First-principles data

Compound; Symmetry; Case; experiment; Functional; Remark; Result
Ge3Sn3N8; P-6; -; -; DFT-PBE; doubtful; reciprocal of the direction-averaged inverse hole effective mass 1.979 m₀
PdPt7GeSi7; Pm; (001) plane strained biaxially by +1%; -; DFT-PBEsol; -; average volume per atom 15.2 Å³/atom
FeCrB4; P-6m2; -2% [1-100] uniaxial strain; -; DFT-PBEsol; -; "density of states within about 0.2 eV of the Fermi energy 0.466 states/eV per atom; energy difference ΔE with respect to the unstrained lattice 3.167 meV/atom; uniaxial stress (+ tensile, − compressive) -6.435 GPa"
Cd3S2Te; I-4m2; -; -; r2SCAN+D3(BJ); -; "shear modulus (VRH average) 14.97 GPa; E_Hill 41.14 GPa; second-order elastic constant C11 83.15 GPa; second-order elastic constant C12 35.37 GPa; second-order elastic constant C13 48.72 GPa"
YLiSe2; R-3m; -; -; MACE-MPA-0 (machine-learned potential); -; average volume per atom 23.4 Å³/atom
BaBi2Pb; P4/mmm; -; -; WC; -; average volume per atom 32.6 Å³/atom
BaAl4; I4/mmm; at 6 GPa; -; optB86b-vdW; -; average volume per atom 21.4 Å³/atom
Ti5Nb; Pmm2; -3% biaxial strain in the (001) plane, other dimensions held; -; DFT-PBE; -; "density of states within about 0.2 eV of the Fermi energy 1.161 states/eV per atom; energy difference ΔE with respect to the unstrained lattice 29.39 meV/atom; mean biaxial stress (tension positive) -9.680 GPa"
rhombohedral Bi; -; (0001) plane strained biaxially by -1.5%; unstrained Bi (rhombohedral, R-3m): highest zone-centre phonon 90 cm⁻¹ (single crystal, 300 K, Raman scattering); DFT-r2SCAN; without LO-TO splitting; top zone-centre optical mode 119 1/cm
full-Heusler AlFe2Nb; Fm-3m; -; -; DFT-PBEsol; -; E_form -0.44 eV atom⁻¹
rock salt PbTe; Fm-3m; -; volume 33.61 Å³/atom (298 K, diffraction); vdW-DF-cx; -; average volume per atom 34.4 Å³/atom
Ruddlesden-Popper ZrBa2O4; I4/mmm; -; -; DFT-PBEsol; without LO-TO splitting; top zone-centre optical mode 531 1/cm
Ba2TiNbO6; P4/mmm; +2% biaxial strain in the (001) plane, other dimensions held; -; PET-OMat-S (machine-learned potential); -; "energy difference ΔE with respect to the unstrained lattice 12.18 meV/atom; mean biaxial stress (tension positive) 6.805 GPa"
CdZn2S3; P3m1; -; -; HSE06@PBE; -; computed min. direct gap 2.553 eV
Sc2YAlN4; Cm; -; -; r2SCAN+D3(BJ)-ATM; -; E_form -1.85 eV atom⁻¹
GaB3N3As; Pmm2; -; -; revPBE+D3(BJ); doubtful; reciprocal of the direction-averaged inverse hole effective mass 0.399 m₀
Nb2SeTe3; -; 2D form, -0.8% uniaxial strain along the shortest lattice vector; -; PW91; -; density of states within about 0.2 eV of the Fermi energy 0.872 states/eV per atom
Sb2Te3; -; sheet, -1.5% biaxial strain in its plane; -; MACE-MPA-0+D3(BJ) (machine-learned potential); without LO-TO splitting; top zone-centre optical mode 184 1/cm
SnHfS4; Cmmm; uniaxial ε_[100] = +1.5%, ε_⊥ = 0; -; DFT-PBEsol; -; "density of states within about 0.2 eV of the Fermi energy 0.079 states/eV per atom; energy difference ΔE with respect to the unstrained lattice 2.791 meV/atom; uniaxial stress (+ tensile, − compressive) 2.757 GPa"
AlLa3O6; Pm; -; -; vdW-DF; -; reciprocal of the direction-averaged inverse hole effective mass 5.518 m₀
Sn2PbBaO6; P4/mmm; ε_biax = +1.6% in the (001) plane, all other strains zero; -; DFT-PBE; -; average electron effective mass 0.18 m₀
MoWLa2N6; Pmm2; -1.2% [010] uniaxial strain; -; DFT-PBE; -; "density of states within about 0.2 eV of the Fermi energy 0.085 states/eV per atom; energy difference ΔE with respect to the unstrained lattice 0.897 meV/atom; uniaxial stress (+ tensile, − compressive) -1.768 GPa"
RuCu2Ni; P4/mmm; -; -; PET-OMat-S (machine-learned potential); without LO-TO splitting; top zone-centre optical mode 249 1/cm
Sb2TaReO8; I-4; -; -; DFT-PBE; -; E_form -1.58 eV atom⁻¹